We ran r2SCAN+rVV10 on Na2ZnS2 [Ibam] and found that its net moment is 0.00 μB per atom.
When AgZnGaSe3 [Cc] is calculated with r²SCAN, the net moment is 0.00 μB per atom.
We ran r²SCAN on Sr3MoN4 [C2/c] and found that its net moment is 0.00 μB per atom.
We ran r2SCAN+rVV10 on Hf2Ti3Ge4 [Pnma] and found that its net moment is 0.00 μB per atom.
When Pd15SnB8 [Cm] is calculated with r²SCAN, the net moment is 0.00 μB per atom.
We ran r2SCANh on YZn16Hf7O32 [C2/m] and found that its net moment is 0.00 μB per atom.
When Hf2Zr3N4 [P-3m1] is calculated with r2SCAN+rVV10, the net moment is 0.00 μB per atom.
We ran r²SCAN on LuAlSi [Cmcm] and found that its net moment is 0.00 μB per atom.
We ran r2SCAN+rVV10 on 1T-ZrTe2 [P-3m1] and found that its net moment is 0.00 μB per atom.
We ran r²SCAN on Ba3Cu2O5 [Immm] and found that its net moment is 0.00 μB per atom.
When HoFe3Ge2 [P6_3/mmc] is calculated with r²SCAN (remark: 4f moments left out; the magnetic order is undecided), the net moment is 0.00 μB per atom.
We ran r²SCAN on TbTi2Ga4 [I4/mmm] (remark: 4f moments left out) and found that its net moment is 0.00 μB per atom.
When bismuth antimonate [Pnna] is calculated with r²SCAN, the net moment is 0.00 μB per atom.
When stannite-type Cu2ZnGeTe4 is calculated with r²SCAN, the net moment is 0.00 μB per atom.
When Ca2MnGe2O7 [P-421m] is calculated with HSE, the net moment is 0.00 μB per atom.
When cubic BaFeO3 is calculated with r²SCAN, the net moment is 0.80 μB per atom. Experiment gives it a saturation moment per atom of 0.7 μB (cubic perovskite, powder, in a saturating field, magnetisation).